GeLi2PbS4 (I-42m); SCAN; energy of formation -0.93 eV/atom
BaPd(IO3)4 (P1); B3LYP; volume 18.7 Å³/atom; vs measured: volume = 16.60 Å³/atom (293 K, diffraction)
mullite-type BiMn2O5; PBE+U; static permittivity 27.9
cubic F2Sr (Fm-3m); vdW-DF-cx; isotropic shear modulus 34.5 GPa; isotropic Young's modulus 88.9 GPa; isotropic Poisson's ratio 0.289; elastic constant C11 122 GPa; elastic constant C12 44.1 GPa; elastic constant C13 44.1 GPa; vs measured: shear modulus = 35 GPa (298 K, ultrasonic pulse superposition), Young's modulus = 89.8 GPa (260 K, Hill average of single-crystal elastic constants), Poisson's ratio = 0.289 (fluorite, 300 K, Hill average of single-crystal constants, ultrasonic pulse), C11 = 124 GPa (single crystal), C12 = 43.1 GPa (CaF2 type, single crystal, 298 K)
Ca2Ge (Pnma), with r2SCAN cell and atomic positions; HSE06 with spin-orbit coupling; calculated band gap 0.73 eV
L21 GaMn2V; MS2; spin moment of Mn 1.53 μB; spin moment of V 1.04 μB; vs measured: ordered moment = 1.28 μB (for Mn, with roughly 8% anti-site disorder, at 6 K, by neutron diffraction), ordered moment = 0.7 μB (for V, with roughly 8% anti-site disorder, at 6 K, by neutron diffraction)
cubic BaSnO3 (Pm-3m); DFT (PBE); energy of formation -2.17 eV/atom
BaS2Sn (P21/c), r2SCAN+rVV10 optimized structure; PBE0; calculated least direct gap 3.20 eV; vs measured: band gap = 2.4 eV (monoclinic)
zinc-blende CdS (F-43m); PBE+D3; bulk modulus 59 GPa; vs measured: CdS (P63mc): bulk modulus = 61.5 GPa
Li2O (Fm-3m); BEEF-vdW; bulk modulus 82 GPa; vs measured: bulk modulus = 90 GPa (anti-fluorite)
hexagonal Na3Sb (P63/mmc); HSE06 hybrid DFT; lattice constant a 5.348 Å; lattice constant c 9.459 Å; vs measured: a = 5.36, c = 9.5 Å (α, hexagonal)
Cu12Sb4S13 (I-43m); PBE+D3; energy of formation -0.22 eV/atom; vs measured: formation enthalpy = -929.8 kJ/mol, or -0.3323 eV/atom (powder, 298 K, EMF with a Cu+ solid electrolyte)
famatinite-type Cu3SbSe4; r2SCAN meta-GGA; isotropic shear modulus 23.8 GPa; isotropic Young's modulus 63.7 GPa; isotropic Poisson's ratio 0.340; elastic constant C11 86.9 GPa; elastic constant C12 56.8 GPa; elastic constant C13 55.9 GPa; vs measured: shear modulus = 19 GPa (298 K), Young's modulus = 53 GPa (298 K), Poisson's ratio = 0.3 (polycrystal, 96.6% dense, 295 K, from measured sound velocities)
rock-salt CaTe; r2SCAN meta-GGA; volume 32.5 Å³/atom; vs measured: volume = 31.93 Å³/atom (diffraction)
cubic CrN; revPBE+D3; volume 8.5 Å³/atom; vs measured: volume = 8.92 Å³/atom (diffraction)
S11Ta2Tl4 (P-1); r2SCAN+rVV10; volume 25.4 Å³/atom; vs measured: volume = 25.74 Å³/atom (diffraction)
FeB-type PtY; PET-OMATPES (a learned potential that was trained on r2SCAN), at its own relaxed structure and not DFT's; energy of formation -1.37 eV/atom; vs measured: formation enthalpy = -208 kJ/mol (powder, direct synthesis calorimetry at 1473 K)
AgBiBr6Cs2 double perovskite, r2SCAN+rVV10 optimized structure; HSE06 hybrid DFT; calculated band gap 2.07 eV; vs measured: band gap = 2.1 eV (cubic double perovskite (elpasolite), powder, diffuse reflectance UV-vis)
Br2Fe (P-3m1); MACE-MPA-0 (a learned potential that was trained on PBE), at its own relaxed structure and not DFT's; volume 26.7 Å³/atom; vs measured: volume = 25.63 Å³/atom (293 K, diffraction)
cubic double perovskite Ba2O6WZn; rev-vdW-DF2; lattice constant a 8.137 Å; vs measured: a = 8.116 Å
monoclinic CrS; vdW-DF2; spin moment of Cr 3.26 μB; vs measured: ordered moment = 3.4 μB (monoclinic, for Cr, neutron diffraction)
filled skutterudite EuRu4Sb12; r2SCAN0; volume 23.3 Å³/atom
S3TaTl (Pnma); DFT (PBE); lattice constant a 9.469 Å; lattice constant b 3.526 Å; lattice constant c 14.698 Å; vs measured: a = 9.228, b = 3.503, c = 14.209 Å (diffraction, on the paper's own axes)
Cu2NiSn (Fm-3m); r2SCAN+D3; net moment 0.00 μB/atom